Simulation summary

crystal & symmetry & system & functional & remark & result & experimental value \\
\hline
tetragonal HfTaC₂ & P4/mmm & - & PBEsol & - & softest optical mode frequency at q = 0 (negative if unstable) 163.0 cm⁻¹ & - \\
trigonal GeBi₃SbS₇ & P3m1 & - & r2SCAN+rVV10 & - & heat of formation -0.40 eV/atom & - \\
β-Li2TiO3 & C2/c & -1% biaxial strain in the (100) plane & PBE & - & cell volume per atom 8.9 Å3/atom & unstrained Li2TiO3 (C2/c): volume 8.86 Å³/atom (diffraction) \\
orthorhombic ordered In₀.₅Al₀.₅P₀.₅As₀.₅ & Pmm2 & - & r2SCAN & - & cell volume per atom 24.2 Å3/atom & - \\
rhombohedral Hf₅C₂N₃ & R3̄m & - & PBEsol & - & electronic density of states near the Fermi level (within about 0.2 eV) 0.228 states/eV per atom & - \\
rhombohedral ordered Ta₀.₈Nb₀.₂C & R3̄m & - & PET-MAD-S 1.6 (machine-learned potential) & - & G_H 135.8 GPa; modulus of elasticity (Hill average) 344.2 GPa; C11 421.2 GPa; C12 131.8 GPa; C13 189.2 GPa; C33 357.9 GPa & - \\
monoclinic AgAsO₃ & C2/c & shear strain of +1.8% between the [100] and [010] directions & PBE & - & computed smallest valence-to-conduction band gap at the same k-point 0.979 eV & - \\
monoclinic ordered Ge₀.₂Si₀.₈ & C2/m & - & PET-OMat-S (machine-learned potential) & - & K_0 81 GPa & - \\
cubic AuSb₂ & Fm3̄m & - & r2SCAN+D4 & doubtful & electronic density of states near the Fermi level (within about 0.2 eV) 0.331 states/eV per atom & - \\
orthorhombic Eu₂AuAsP & Cmc2₁ & - & PBE+U & - & heat of formation -0.89 eV/atom & - \\
orthorhombic Nb₆AsP₅ & Imm2 & +1.6% strain applied along the [010] axis & PBEsol & - & electronic density of states near the Fermi level (within about 0.4 eV) 0.264 states/eV per atom; E_strained − E_unstrained 2.911 meV atom⁻¹; uniaxial tensile stress (negative in compression) 3.832 GPa & - \\
orthorhombic FeNiB₂ & Amm2 & +0.75% strain applied along the [100] axis & PBE & - & maximum first-shell Fe–neighbour separation r_max 2.158 angstrom; average transverse strain -0.260 % & - \\
Nb3Mo & Fm-3m & - & LDA (VWN) & - & electronic density of states near the Fermi level (within about 0.2 eV) 1.083 states/eV per atom; Fermi velocity averaged over the Fermi surface 5.735 10⁵ m/s & - \\
rhombohedral ordered In₁.₅Al₀.₅O₃ & R3 & +0.75% strain applied along the [11̄00] axis & PBEsol & - & average transverse strain -0.253 % & - \\
orthorhombic CsK₂Mn₂O₄ & Fddd & - & PBE+U & - & cell volume per atom 18.4 Å3/atom & - \\
tetragonal ordered In₀.₅Al₀.₅MnSn & P4mm & ↑↓↑↓ spin stacking of (001) planes & LDA & - & electronic density of states near the Fermi level (within about 0.4 eV) 0.577 states/eV per atom; highest spin moment of any atom 3.007 μB; ΔE vs. FM start -7.67 meV per Mn atom & - \\
orthorhombic ordered ZnS₀.₆Se₀.₂Te₀.₂ & Imm2 & - & LDA & - & computed energy band gap 1.09 eV & - \\
Ba2TiSnO6 & I4/mmm & on the lattice of Sr2TiSnO6 & r2SCAN & - & computed smallest valence-to-conduction band gap at the same k-point 3.784 eV & - \\
ZnPbO2 & P4mm & +1.6% uniaxial strain along [110], other dimensions held & HSE06@PBE & - & computed smallest valence-to-conduction band gap at the same k-point 3.069 eV & - \\
monoclinic InB₄Sb₅ & Cm & - & PBEsol & - & cell volume per atom 20.4 Å3/atom & - \\
MoSSe & - & sheet & rSCAN & - & ionization energy 5.87 eV & - \\
monoclinic ordered In₀.₆₂₅Al₀.₃₇₅P₀.₈₇₅As₀.₁₂₅ & Cm & - & PBE & - & computed energy band gap 1.27 eV & - \\
trigonal ordered Si₀.₅Ge₀.₅ & P3m1 & - & LDA & - & computed smallest valence-to-conduction band gap at the same k-point 0.718 eV & - \\
Mg2TiGeO6 & R3 & +3.6% biaxial strain in the (0001) plane, other dimensions held & RPBE & - & E_strained − E_unstrained 32.97 meV atom⁻¹; average in-plane stress (σ_xx + σ_yy)/2 (tensile > 0) 12.62 GPa & - \\